DFT results

[r²SCAN+rVV10] monoclinic Cs3SbSe4 [P21/m]: average volume per atom = 41.1 Å³ per atom
[DFT-r2SCAN] monoclinic LaBiCu2S4 [Pm]: formation enthalpy = -0.97 eV per atom
[DFT-HSE06] tetragonal Tl4WO5 [I4]: formation enthalpy = -1.24 eV per atom
[DFT-r2SCAN] trigonal K3Nb3O6(BO3)2 [P31m]: high-frequency dielectric constant = 4.08, lowest optical phonon frequency ω_opt(Γ) = 82 cm^-1, maximum zone-center phonon frequency with LO-TO splitting = 1412 cm^-1
[DFT-r2SCAN] cubic Sr2PtAs [Fm-3m]: net magnetization = 0.00 Bohr magnetons per atom
[r²SCAN+rVV10] Ge(NH2)2 [Cmc21]: density = 2.64 g/cm3, energy relative to competing phases = 70 meV/atom, cohesion energy = 3.53 eV per atom
[HSE06+D3] trigonal CdSb2Po2Br4 [P3m1]: average volume per atom = 31.3 Å³ per atom
[DFT-HSE06] ZnSiAs2 [P-42c]: average volume per atom = 21.6 Å³ per atom
[PBEsol, quasi-harmonic to first order] hexagonal Hf5CuSb3 [P63/mcm]: average linear thermal expansion coefficient at 300 K (PBEsol) = 9.7 ppm/K, average linear thermal expansion coefficient from 300 to 1000 K calculated with PBEsol = 10.1 ppm/K, thermodynamic Gruneisen parameter γth from PBEsol at T = 300 K = 1.88, (∂P/∂T)_V at 300 K from PBEsol = 3.88 MPa/K
[r²SCAN+D4] rhombohedral Ga3GeS3 [R-3m]: formation enthalpy = -0.63 eV per atom
[r²SCAN+rVV10, averaged at 300 K] mixed-valence perovskite CsAuI3: ⟨mh*⟩ = 0.20 m0
[r²SCAN+rVV10] monoclinic K5Ti3O6F5 [P21]: minimum principal converse piezoelectric coefficient d with the field along the polar axis = -4.3 pC/N, maximum thickness-shear electromechanical coupling coefficient k² = 60.7 %, maximum e31,f = 3.00 C m⁻², (e31,f²/ε)_max = 36.7 GPa
[r²SCAN+rVV10] double perovskite Cs2NaScCl6 [Fm-3m]: averaged effective mass of the heavier carrier type (electron or hole) = 4.09 m0, electron–hole mass asymmetry (larger mean mass divided by smaller) = 1.75
[DFT-HSE06] NaSb3O4I2 [Amm2]: calculated minimum direct band gap = 2.68 eV
[DFT-r2SCAN] rhombohedral CaPaP2 [R-3m]: maximum local moment m_max = 0.48 μB, saturation magnetisation μ_0M_s = 0.00 T, magnitude of the spin polarisation of the Fermi-level density of states = 0.0 %, ferromagnetic stabilization energy relative to the lowest competing magnetic order = -9 meV per magnetic atom
[r²SCAN+rVV10] tetragonal SrSn4Te5 [I4/m]: average volume per atom = 33.0 Å³ per atom
[DFT-PBEsol] Li5Bi6 [Immm]: ω_log = 6.5 meV, clean-limit London penetration depth = 32 nm, ξ0 (clean limit) = 445 nm, superconducting gap variation over the Fermi surface = 37 %, λ⟨ω²⟩ = 90 meV²
[r²SCAN with independent particles and HSE06's gap, at long wavelengths] tetragonal SrAl2Te4 [I422]: long-wavelength birefringence in the independent-particle approximation = 0.191, n(0) (IPA) = 2.56
[DFT-r2SCAN] orthorhombic W2CoB2 [Immm]: average volume per atom = 10.2 Å³ per atom [experimental value: volume 10.26 Å³/atom (diffraction)]
[r²SCAN+rVV10] rhombohedral Be [R-3m]: density = 1.90 g/cm3, cohesion energy = 3.87 eV per atom, D(EF) = 0.054 per eV per atom [experimental value: Be (70-layer polytype, P63/mmc): density 1.85 g/cm³ (polycrystal, grade I-70H); Be (P63/mmc): cohesive energy 3.36 eV per atom (sublimation energy)]
[phonons alone in PBEsol, at 300 K] hexagonal LaCdIn [P63mc]: electron mean free path at 300 K = 29.7 nm
[HSE06+D3] rhombohedral PbBi6Te10 [R-3m]: calculated minimum direct band gap = 0.64 eV, density = 8.26 g/cm3, energy relative to competing phases = 0 meV/atom
[DFT-r2SCAN] tetragonal AgCdVO4 [P-421m]: formation enthalpy = -1.67 eV per atom
[DFT-PBEsol] tetragonal CaTl2Pb [P4/mmm], wavelength: 633, thickness: 10: minimum plasma energy over polarizations = 7.32 eV, reflectance at 633 nm = 81 %, plasmonic FOM (−Re ε/Im ε) at 633 nm = 1.56, lightness L* = 92, red–green coordinate a* = -1, colour coordinate b* = 4